DFT results

We ran a Pourbaix diagram (r²SCAN, with tabulated energies of ions and oxides) on chalcopyrite silver gallium ditelluride and found that its worst-case fractional loss of atoms except O and H by dissolution or volatilisation at pH 7 for potentials from −0.7 to 0.7 V is 50 %, its PBR based on oxygen-containing solid products at the largest decomposition driving force (pH 7, −0.7 to 0.7 V) is 0.4 and its maximum Pourbaix decomposition energy at pH 7 from −0.7 to 0.7 V is 0.97 eV/atom.